Task: estimate the DFT-r2SCAN result for LiSc3O3N in Pm-3m.
Answer: compression modulus 191 GPa

Q: What does r²SCAN+rVV10 give for the platinum tin sulfide PtSnS₄ in P2/m, monoclinic (temperature: 300)?
A: The lattice thermal conductivity along the c axis at 300 K (BTE, r2SCAN) is 35.52 W/(m K).

Q: What does DFT-r2SCAN give for LiSrAlF6 in P-31c?
A: The max. principal κ_L (300 K, BTE, r2SCAN) is 2.53 W/(m K).

Task: estimate the DFT-HSE06 result for SnP (tin monophosphide) in R3m, rhombohedral (carriers: holes).
Answer: minimum effective mass of holes over all directions at the HSE06 level 0.09 m_e, maximum effective mass of holes over all directions with the HSE06 hybrid functional 1.08 m_e, assured valence-band density of states effective mass at the HSE06 level 0.48 m_e, N_v*K* for holes (HSE06) 3.1, assured hole Fermi surface complexity factor (HSE06) 3.1 and smallest HSE06 direct gap between the top two valence bands near the band edge 1.35 eV

Q: What does linear response in r²SCAN give for the titanium niobium nitride Ti₄NbN₅ in I4/m, tetragonal (spin-orbit: if heavy)?
A: The electron-phonon coupling constant λ is 0.86.

Task: estimate the r²SCAN+rVV10 result for a (112̄0)-oriented surface of tantalum tungsten arsenide TaWAs₂ in P6̄m2, hexagonal.
Answer: surface energy γ 1.72 J m⁻²

Task: estimate the DFT-r2SCAN result for rhombohedral lanthanum aluminate in R3̄c, rhombohedral.
Answer: optical dielectric constant calculated with r2SCAN 4.40
In experiments on LaAlO3 (R-3c), the electronic permittivity is 4.51 (perovskite, single crystal, FTIR reflectivity with factorized TO-LO fit).

Task: estimate the DFT-r2SCAN result for the scandium nitride Sc₈N₇ in Fm3̄m, cubic.
Answer: electrical resistivity of a square nanowire 8 nm wide at 300 K (r2SCAN) 54.6 micro-ohm cm